Computed values

formula, space group, functional, remark, result, measured
Ag3SbTe3, "R-3, no. 148", DFT-HSE06, -, "theoretical smallest direct band-gap energy E_g,dir 1.14 eV", -
parakeldyshite (Na2ZrSi2O7), P-1, DFT-HSE06, -, "theoretical smallest direct band-gap energy E_g,dir 6.51 eV", -
LiS·H2O, "Immm, no. 71", DFT-HSE06, -, "theoretical smallest direct band-gap energy E_g,dir 3.60 eV", -
Li5ON, "Imm2, no. 44", DFT-HSE06, -, "theoretical smallest direct band-gap energy E_g,dir 2.07 eV", -
AgMnCl3, R32, DFT-HSE06, -, "theoretical smallest direct band-gap energy E_g,dir 3.98 eV", -
Ba3V2O8, "R-3m, no. 166", DFT-HSE06, -, "theoretical smallest direct band-gap energy E_g,dir 5.55 eV", "optical gap 4.0 eV (rhombohedral, fundamental absorption boundary, optical absorption)"
Na2FeO3, "Cmc2_1, no. 36", DFT-r2SCAN, -, "theoretical smallest direct band-gap energy E_g,dir 0.90 eV", -
LiDyS2, "R-3m, no. 166", DFT-HSE06, 4f levels left out, "theoretical smallest direct band-gap energy E_g,dir 3.88 eV", -
NaMgSb, "P6_3/mmc, no. 194", HSEsol, -, "theoretical smallest direct band-gap energy E_g,dir 0.46 eV; ρ_calc 3.72 g cm⁻³; ΔE vs. competing phases 107 meV/atom", -
FeOCl, "Pca2_1, no. 29", r2SCAN+U, -, "theoretical smallest direct band-gap energy E_g,dir 2.49 eV", -
CsTlCd2Br6, "Fm-3m, no. 225", HSEsol, -, "theoretical smallest direct band-gap energy E_g,dir 1.85 eV; theoretical band gap including spin-orbit coupling 1.75 eV; ρ_calc 5.39 g cm⁻³; ΔE vs. competing phases 58 meV/atom", -
As2O3, C2, r2SCAN+D4, -, "theoretical smallest direct band-gap energy E_g,dir 3.86 eV", "As2O3 (monoclinic, P21/c): band gap 4.0 eV"
K2Ba2OTe2, I4/mmm, DFT-HSE06, -, "theoretical smallest direct band-gap energy E_g,dir 3.32 eV; ρ_calc 4.08 g cm⁻³; ΔE vs. competing phases 57 meV/atom", -
LiTiVO4, "P4_1, no. 76", r2SCAN+U, -, "theoretical smallest direct band-gap energy E_g,dir 1.31 eV", -
NaAgBr4, "P-1, no. 2", DFT-HSE06, -, "theoretical smallest direct band-gap energy E_g,dir 1.17 eV", -
Ca3NF3, Pm-3m, DFT-HSE06, -, "theoretical smallest direct band-gap energy E_g,dir 3.37 eV", -
LuGaWO6, P312, DFT-HSE06, -, "theoretical smallest direct band-gap energy E_g,dir 4.39 eV", -
Ag2NiF8, "P-1, no. 2", r2SCAN+U, -, "theoretical smallest direct band-gap energy E_g,dir 0.81 eV", -
AgInTe2, "Ibam, no. 72", r2SCAN+rVV10, -, "theoretical smallest direct band-gap energy E_g,dir 0.44 eV", "AgInTe2 (I-42d): smallest direct gap 1.12 eV (300 K, absorption)"
Cr5F13, "C2/m, no. 12", DFT-HSE06, -, "theoretical smallest direct band-gap energy E_g,dir 3.15 eV; ρ_calc 3.53 g cm⁻³", -
La4N2Te3, "C2/m, no. 12", r2SCANh, -, "theoretical smallest direct band-gap energy E_g,dir 2.05 eV; ρ_calc 6.09 g cm⁻³; ΔE vs. competing phases 34 meV/atom", -
Sr3Zn2Sn2N6, "R-3m, no. 166", r2SCAN+rVV10, -, "theoretical smallest direct band-gap energy E_g,dir 0.92 eV", -
serrabrancaite (MnPO4·H2O), -, r2SCAN+U+rVV10, -, "theoretical smallest direct band-gap energy E_g,dir 2.15 eV", -
BaCoMnS4, "I-4, no. 82", DFT-r2SCAN, -, "theoretical smallest direct band-gap energy E_g,dir 0.45 eV", -
LiLa2MoO6, P21/c, DFT-r2SCAN, -, "theoretical smallest direct band-gap energy E_g,dir 0.41 eV", -
Hg3(AsO4)I, "Pc, no. 7", DFT-r2SCAN, -, "theoretical smallest direct band-gap energy E_g,dir 1.72 eV", -
Sr3ZnS4, "R3m, no. 160", DFT-HSE06, -, "theoretical smallest direct band-gap energy E_g,dir 2.20 eV", -
In2Se3, "R3m, no. 160", DFT-HSE06, -, "theoretical smallest direct band-gap energy E_g,dir 1.51 eV", "band gap 1.42 eV (alpha, 3R rhombohedral, single crystal, UV-vis absorption)"
Na2CdO2, "Pbcn, no. 60", DFT-HSE06, -, "theoretical smallest direct band-gap energy E_g,dir 2.39 eV", -
SnBr2, Pmn21, DFT-HSE06, -, "theoretical smallest direct band-gap energy E_g,dir 3.01 eV", "SnBr2 (Pnma): band gap 3.5 eV (single crystal, 300 K, optical absorption)"
BeAl2Se4, R3m, HSEsol, -, "theoretical smallest direct band-gap energy E_g,dir 2.01 eV; ρ_calc 4.31 g cm⁻³; ΔE vs. competing phases 83 meV/atom", -
KScS2, R-3m, DFT-HSE06, -, "theoretical smallest direct band-gap energy E_g,dir 3.70 eV", -